MnTa2S4Se2 (P3m1) | PBEsol+DMFT (remark: not the ground state) | largest lasting moment of a d shell in the paramagnet 2.700 μB | largest instantaneous moment of a d shell 3.061 μB
Ag5Al (P4/mmm), neutral native Al interstitial (Al_{i}), 24-atom supercell | PBEsol | density of states within about 0.4 eV of the Fermi level 0.241 states/eV per atom
SrPbSn2O6 (Imm2), neutral Sn vacancy, 30-atom cell, from the pure elements | r²SCAN | formation energy 7.28 eV
Ba2Cu2CoO2Se2 (I4/mmm) | HSE06 (remark: doubtful) | calculated band gap 0.92 eV
Pd4BiAs3 (Imm2), (010) surface, 18.0 Å thick | TM | density of states within about 0.2 eV of the Fermi level 0.521 states/eV per atom
SrPdTe (P6_3/mmc), S on the Te site (S_{Te}), 1 of 18 replaced | r2SCAN+rVV10+SOC (remark: doubtful: it includes the strain energy of another functional's geometry) | substitution energy -0.20 eV
L12 TiPd3 (Pm-3m), Ga on the Ti site (Ga_{Ti}), 1 of 8 replaced | HSE06 (remark: doubtful: it includes the strain energy of another functional's geometry) | substitution energy -0.07 eV
wolframite-type scandium orthotantalate, Pt on the Sc site (Pt_{Sc}), x_Pt = 25% | PBEsol+SOC | net spin moment of the cell 0.943 μB | largest spin moment on one atom 0.509 μB | largest orbital moment on one atom, in size 0.115 μB
In2TeMoO8 (Cmmm), (010) surface, 10.4 Å thick | HISS | calculated band gap 0.75 eV
Ba2Al (C2/m), (110) surface, 8.8 Å thick | MS-B86bl (remark: doubtful: a label or description may not fit the structure that was computed) | work function 2.10 eV
Ta3Sn (Pm-3n), Bi substituting for Sn, 12.5% Bi | HISS | density of states within about 0.4 eV of the Fermi level 0.669 states/eV per atom
MnCo5Ga6 (Immm), (001) surface, 18.0 Å thick | r2SCAN+rVV10 | density of states within about 0.2 eV of the Fermi level 0.399 states/eV per atom | spin polarisation near the Fermi level 3.07 % | largest spin moment on one atom 3.512 μB
Co2Pd2Ni5 (C2/m) | HISS (remark: doubtful: the cell isn't fully relaxed) | net magnetic moment 0.99 μB/atom
Zn4SSeTe2 (R3m), Cl on the Se site (Cl_{Se}) (site 2 of 2), 1 of 6 replaced | HSE06 | substitution energy 1.50 eV
Sn2Ge2SSe7 (P1), Al on the Ge site (Al_{Ge}) (next to 6 Se), 1 of 4 replaced | rVV10 (remark: doubtful: it relaxed to a cell whose proportions differ from the given one's by over 8%) | substitution energy -1.37 eV
Fe6CoNi3 (P4mm), Pt on the Ni site (Pt_{Ni}) (site 3 of 3), x_Pt = 8.33% | r²SCAN | lattice constant a 2.517 Å | lattice constant c 18.21 Å | mean distance from the doped site to its 12 nearest neighbours 2.558 Å | change in volume per atom 1.376 %
Cd5Zn3S3Se5 (P3m1), As on the S site (As_{S}) (site 1 of 3), 1 of 9 replaced | r²SCAN | lattice constant a 4.109 Å | lattice constant c 27.64 Å | mean distance from the doped site to its 4 nearest neighbours 2.485 Å | change in volume per atom 0.289 %
TaRu2 (Fd-3m) | PET-OMat-S (machine-learned potential) | volume 15.6 Å³/atom
WP2 (Cmc21), (100) surface, 7.9 Å film | HSE06 | calculated band gap 0.00 eV; vs measured: bulk WP2 (Cmc21): band gap 0 eV (a metal, no gap)
FrLiMgTe2 (I-4m2), neutral Mg vacancy (V_{Mg}), 25-atom supercell | revTPSS | calculated widest gap near the Fermi level 2.325 eV | calculated gap between filled and empty levels 0.000 eV
USbTe (P4/nmm), neutral Sb-on-Te antisite, 24-atom cell | r²SCAN | density of states within about 0.4 eV of the Fermi level 0.967 states/eV per atom | spin polarisation near the Fermi level 75.86 % | net spin moment of the cell 20.33 μB | largest spin moment on one atom 2.543 μB
SrPbAl2O6 (Fm-3m) | HSE06 | transverse speed of sound in a polycrystal 2.919 km/s | elastic Debye temperature 444.9 K
Cd2SnSiAs4 (I-42m) | r²SCAN | lattice constant a 5.832 Å | lattice constant c 12.27 Å
Ga2Al3BN6 (R3), Ge substituting for Ga (site 2 of 2), 1 in 8 | HSE06 (remark: doubtful: it includes the strain energy of another functional's geometry) | substitution energy 3.57 eV